compound & symmetry & functional & volume [Å³ per atom] & measured \\
\hline
Mn2TiS4 & Cm, no. 8 & DFT-r2SCAN & 18.3 & - \\
La5Si3O13 & P6_3/m, no. 176 & DFT-r2SCAN & 14.2 & - \\
SrSnBr4 & C2/m, no. 12 & DFT-HSE06 & 40.9 & - \\
Nb2PtTe6 & C2/m, no. 12 & r²SCAN+D4 & 26.9 & - \\
mullite-type Bi2Ga4O9 & - & DFT-r2SCAN & 13.1 & volume 12.27 Å³/atom (293 K, diffraction) \\
CoInF6 & R-3, no. 148 & DFT-r2SCAN & 13.1 & - \\
La2SiN3 & Cmce, no. 64 & HSEsol & 14.4 & - \\
SrCaCu2O4 & P4/mmm, no. 123 & r²SCAN+U & 12.4 & - \\
ZnBeSi2N4 & Pc, no. 7 & DFT-HSE06 & 9.3 & - \\
zinc-blende beryllium telluride & - & HSEsol & 21.9 & - \\
Lu2MgS4 & Pnma, no. 62 & DFT-HSE06 & 23.6 & Lu2MgS4 (Fd-3m): volume 23.44 Å³/atom (diffraction) \\
La3BiO & Pm-3m & r²SCAN+rVV10 & 25.8 & - \\